First-principles data

With LAK, we obtain for Mg3Sb2 (space group P-3m1) (-1.5% biaxial strain in the (0001) plane) a cell volume per atom of 26 A^3/atom. Experimentally, unstrained Mg3Sb2 (P-3m1) has a volume of 26.18 Å³/atom (diffraction).

With revPBE+D3(BJ), we obtain for rhombohedral zinc silicon nitride (ZnSiN₂) (space group R3m) (under biaxial strain of -3% in the (0001) plane) a cell volume per atom of 10 A^3/atom.

With LDA, we obtain for tetragonal ordered Hf₀.₅Ti₀.₅B (space group P4/mmm) a cell volume per atom of 12 A^3/atom.

Calculations on diamond cubic elemental silicon (space group Fd3̄m) (under 4 GPa) with SCC-DFTB (tight binding) yield a cell volume per atom of 20 A^3/atom. Experiment gives Si (Fd-3m) at ambient pressure a volume of 20.02 Å³/atom (diffraction).

Calculations on trigonal AlCuNi (space group P3m1) with PBE yield a cell volume per atom of 13 A^3/atom.

With r2SCAN, we obtain for Li8SeS3 (space group Pm-3m) a cell volume per atom of 16 A^3/atom.

Calculations on tetragonal ordered MgS₀.₅Se₀.₅ (space group P4̄m2) with PBEsol yield a cell volume per atom of 24 A^3/atom.

With PBEsol, we obtain for zinc-blende AlP (space group F-43m) (+1% uniaxial strain along [001]) a cell volume per atom of 21 A^3/atom.

Calculations on B2 rhodium aluminide with PBE yield a cell volume per atom of 14 A^3/atom.

Calculations on tetragonal ordered Ge₀.₅Si₀.₅C (space group P4̄m2) with PET-OMAD-S (machine-learned potential) yield a cell volume per atom of 11 A^3/atom.

Calculations on zinc-blende InP (space group F-43m) (-3% uniaxial strain along [001]) with PBEsol yield a cell volume per atom of 25 A^3/atom. In experiments on unstrained InP (F-43m), the volume is 25.41 Å³/atom (diffraction).

With PET-MAD-S 1.6 (machine-learned potential), we obtain for orthorhombic MoNb (space group Cmme) a cell volume per atom of 17 A^3/atom.

With LDA, we obtain for tetragonal W₂Mo (space group I4/mmm) a cell volume per atom of 15 A^3/atom.

With r²SCAN+D4, we obtain for cubic Ag₃Li (space group Pm3̄m) a cell volume per atom of 16 A^3/atom.

Calculations on hexagonal RhRu₃ (space group P6̄m2) with PBEsol yield a cell volume per atom of 13 A^3/atom.

Calculations on trigonal Cu₂AgRu (space group P3m1) with r2SCAN yield a cell volume per atom of 14 A^3/atom.

With MACE-MPA-0 (machine-learned potential), we obtain for L12 InPt₃ (under biaxial strain of -0.5% in the (001) plane) a cell volume per atom of 17 A^3/atom. As measured, unstrained InPt3 (Pm-3m) has a volume of 15.86 Å³/atom (diffraction).

Calculations on GaAl2NSb2 (space group Cm) with LDA yield a cell volume per atom of 20 A^3/atom.

With PBEsol, we obtain for hexagonal ordered Mg₀.₅Zn₀.₅O (space group P6̄m2) a cell volume per atom of 11 A^3/atom.

Calculations on full-Heusler SnNi₂Hf with PBEsol yield a cell volume per atom of 15 A^3/atom. Experimentally, it has a volume of 15.19 Å³/atom (diffraction).

With PBEsol, we obtain for L12 scandium trialuminide (space group Pm3̄m) (under 15 GPa) a cell volume per atom of 15 A^3/atom.

Calculations on Al (space group Fm-3m) (+0.8% biaxial strain in the (111) plane) with AM05 yield a cell volume per atom of 16 A^3/atom. Experiment gives unstrained Al (Fm-3m) a volume of 16.60 Å³/atom (diffraction).

With PBEsol, we obtain for trigonal WTiC (space group P3m1) a cell volume per atom of 12 A^3/atom.

With SevenNet-l3i5 (machine-learned potential), we obtain for AuCu3-type Sn₃Y (space group Pm3̄m) a cell volume per atom of 26 A^3/atom.

Calculations on rhombohedral elemental antimony (space group R3̄m) (under 2 GPa) with PET-OMat-S (machine-learned potential) yield a cell volume per atom of 31 A^3/atom. Measurements on Sb (R-3m) at ambient pressure find a volume of 30.21 Å³/atom (299 K, diffraction).

Calculations on rock-salt NaCl with PBEsol+D3(BJ) yield a cell volume per atom of 21 A^3/atom. As measured, it has a volume of 21.99 Å³/atom (293 K, diffraction).

Calculations on wurtzite aluminium antimonide (space group P6₃mc) with PBEsol yield a cell volume per atom of 29 A^3/atom. When AlSb (F-43m) is measured, the volume is 28.86 Å³/atom (diffraction).

With PBEsol, we obtain for cubic zinc monoxide (ZnO) (space group F4̄3m) (under 4 GPa) a cell volume per atom of 12 A^3/atom. As measured, ZnO (P63mc) at ambient pressure has a volume of 11.90 Å³/atom (298 K, diffraction).

With PBEsol, we obtain for cubic InNaCs₂F₆ (space group Fm3̄m) a cell volume per atom of 17 A^3/atom. Measurements on it find a volume of 17.65 Å³/atom (diffraction).

With r2SCAN, we obtain for hcp elemental magnesium a cell volume per atom of 22 A^3/atom. In experiments on it, the volume is 23.79 Å³/atom (diffraction).

Calculations on rock-salt lithium chloride (under 5 GPa) with PET-OMAD-S (machine-learned potential) yield a cell volume per atom of 15 A^3/atom. When LiCl (Fm-3m) at ambient pressure is measured, the volume is 17.00 Å³/atom (diffraction).

Calculations on hexagonal RbO (space group P6₃/mmc) with rev-vdW-DF2 yield a cell volume per atom of 21 A^3/atom.